crystal	space group	case	method	remark	result	expt.
brownmillerite In$_2$Sr$_2$O$_5$	No. 46	-	perturbation theory (r2SCAN)	-	ion-clamped dielectric constant passed to AMSET 3.9	-
ordered Hf$_{0.75}$Ti$_{0.25}$N	No. 166	-	r2SCAN	-	ΔE$_f$ -1.88 eV per atom	-
Ni5GeO4(BO3)2	Pmc21	-	r2SCAN+U	-	computed minimum vertical gap between the valence and conduction bands 0.84 eV; computed E$_{gap}$ with SO coupling 0.84 eV	-
wurtzite gallium monoarsenide	No. 186	-	r2SCAN+rVV10	-	rigidity modulus 47 GPa; modulus of elasticity 117 GPa	GaAs (F-43m): shear modulus 46.6 GPa, Young's modulus 116 GPa
Zr$_5$C$_4$N	No. 166	-	PBEsol, harmonic	-	lowest non-acoustic phonon frequency at Γ using the PBEsol functional (negative values denote imaginary modes) 107 cm^-1; PBEsol maximum zone-center phonon frequency without the nonanalytic term 656 cm^-1; minimum phonon wavenumber over wave vectors that double the unit cell (DFT-PBEsol, negative when imaginary) 61 cm^-1; most negative phonon frequency (PBEsol, 0 if no imaginary modes) 0 cm^-1; maximum phonon frequency (PBEsol) 667 cm^-1; PBEsol mean phonon frequency ⟨ω⟩ 371 cm^-1	-
Cr$_5$B$_3$	No. 140	-	r2SCAN, with independent particles	-	film k at 193 nm 2.17; film refractive index at 193 nm 1.54	-
BiAgP$_2$Se$_6$	No. 148	carriers: electrons	HSE06 with spin-orbit coupling where it matters, over all directions	-	m$_e$* 1.17 m_e	-
Ga$_8$Ag$_3$Tb$_3$(1 0 0) surface	No. 71	-	r2SCAN	-	surface energy σ 1.15 J/m2	-
Ac$_3$TlO$_6$(2 2 1) surface	No. 36	-	r2SCAN	may be polar	surface energy σ 0.82 J/m2	-
scheelite scandium orthovanadate	-	-	r2SCAN	-	ρ 4.25 g/cm3; E$_{hull}$ (compound itself excluded from the hull) 24 meV atom⁻¹; energy of cohesion 6.46 eV per atom	ScVO4 (I41/amd): density 3600 kg/m³
InNaS$_2$	No. 166	-	HSE06+D3	-	mean atomic volume 19.8 Å^3/atom	volume 20.76 Å³/atom (diffraction)
PtLa$_2$Ge	No. 38	-	r2SCAN	-	ρ 8.56 g/cm3; E$_{hull}$ (compound itself excluded from the hull) 29 meV atom⁻¹; energy of cohesion 5.45 eV per atom; density of states at the Fermi level 0.38 per eV per atom	-
PtSeS	No. 156	-	r2SCAN+D4	-	ρ 8.43 g/cm3; E$_{hull}$ (compound itself excluded from the hull) 11 meV atom⁻¹	-
Sn$_2$CdMgP$_4$(0 0 1) surface	No. 82	-	r2SCAN+rVV10	-	surface energy σ 0.93 J/m2	-
Pm$_2$Se$_3$	No. 62	-	r2SCAN	-	mean atomic volume 26.4 Å^3/atom	-
PbVTiC	No. 164	-	PBEsol	-	mean atomic volume 14.6 Å^3/atom	-
ZnBa$_3$O$_4$(0 1 0) surface	No. 36	-	r2SCAN	-	ionisation energy 2.97 eV	-
AlScCO	No. 186	-	r2SCAN	-	lightest principal electron mass 0.48 m_e; m*$_e$ along the heaviest axis 2.30 m_e; energy separation to the next conduction band at the CBM 0.22 eV; closest approach in energy of the next band to the lowest conduction band in the vicinity of the CBM 0.08 eV; energy of the lowest opposite-spin conduction state above the conduction band minimum 0.00 eV; hole effective mass in the lightest direction 0.66 m_e	-
zinc metagermanate ilmenite	-	-	HSE06	-	computed minimum vertical gap between the valence and conduction bands 4.36 eV; computed E$_{gap}$ with SO coupling 4.17 eV	-
Hf$_7$CeO$_{16}$	No. 1	wavelength: 248, thickness: 2000, diameter: 80, bias: 5, gap: HSE06, bands: semilocal, electron mobility: 1	a photodiode's simulation (drift-diffusion from r2SCAN and HSE06, with an input set by hand)	with an input set by hand	quantum efficiency under 248 nm illumination 100 %; saturation current density J$_{sat}$ 118.5 A/cm²	-
CoC6N6H3	P-31m	-	an NMR calculation (GIPAW in r2SCAN-L)	-	¹³C shielding span 357.9 ppm	-
LaMgCu2	P63/mmc	-	Meep, on r2SCAN	-	extinction ratio of the wire grid at 193 nm 10.2 dB; transmission of the wire grid at 193 nm 25 %	-
In$_6$Se$_3$S$_2$	No. 166	-	r2SCAN+rVV10	-	mean atomic volume 25.1 Å^3/atom	-
AgTaS2	P63/mmc	-	HSE06	-	computed E$_g$ 0.00 eV	-